Crystal & Symmetry & System & Theory & Remark & Theoretical band gap E_g [eV] & experiment \\
\hline
delafossite InCuO₂ & - & - & PBE0 & - & 2.47 & - \\
Cd2TiSnO6 & R3 & - & HSEsol & - & 3.65 & - \\
α-Zr & P6₃/mmc & at 2 GPa & r2SCAN & - & 0.00 & Zr (P63/mmc) at ambient pressure: band gap = 0 eV (a metal, no gap) \\
PbF₂ & Fm-3m & - & HSE06@PBE & - & 5.66 & band gap = 5.0 eV (CaF2 type, approximate) \\
galena (PbS) & Fm-3m & - & LDA & doubtful: the gap is so narrow that the bands may be crossed or inverted & 0.06 & band gap = 0.42 eV (NaCl type) \\
Sr₂PdO₃ & Immm & - & PBEsol & - & 0.17 & - \\
Ga₂BP₃ & P3m1 & - & HSE06@PBE & - & 1.64 & - \\
ScInN₂ & P3m1 & - & GW (G₀W₀@PBEsol) & - & 2.16 & - \\